Computed values

Zn2PtCa in No. 160
functional: PBEsol
second-order elastic constant C13: 25.78 GPa
second-order elastic constant C33: 78.09 GPa
second-order elastic constant C44: 19.91 GPa
Poisson's ratio (Hill): 0.303
vL (polycrystal): 3.819 km/s
speed of sound (shear waves, polycrystal): 2.031 km/s

Bi2SSe2 in C2/m, Ge substituting for Bi, 1 in 14
functional: r2SCAN
unit-cell parameter a: 7.130 Å
b lattice parameter: 12.53 Å
cell length c: 4.057 Å
average bond length at the dopant site (6 nearest neighbors): 2.712 Å
atomic volume change ΔΩ/Ω0: -1.142 %

Al3Cu2RhHf3 in No. 157, gallium substitutional on aluminum, on 1 of 9 sublattice sites
functional: r2SCAN+SOC
average DOS within approximately ±0.4 eV of the Fermi level: 0.574 states/eV per atom

CuMgBa(100) surface in No. 129, thickness t = 8.7 Å
functional: PBEsol
average DOS within approximately ±0.2 eV of the Fermi level: 0.770 states/eV per atom

WTa3S6Te2 in No. 1, selenium substitutional on sulfur (next to 2 Ta and 1 W), on 1 of 24 sublattice sites
functional: PET-MAD-S 1.6 (machine-learned potential)
remark: doubtful: it includes the strain energy of another functional's geometry
substitution energy E_sub: 0.4 eV

CoVSi in No. 186
functional: r2SCAN
volume: 12 Å3/atom
experiment: CoVSi (Pnma): volume = 12.23 Å³/atom (293 K, diffraction)

hexagonal TiZnO3, iridium substitutional on titanium, on 1 of 8 sublattice sites
functional: PBEsol
substitution energy E_sub: 8.1 eV

AlNiHf in No. 189
functional: MGGAC
average DOS within approximately ±0.4 eV of the Fermi level: 0.392 states/eV per atom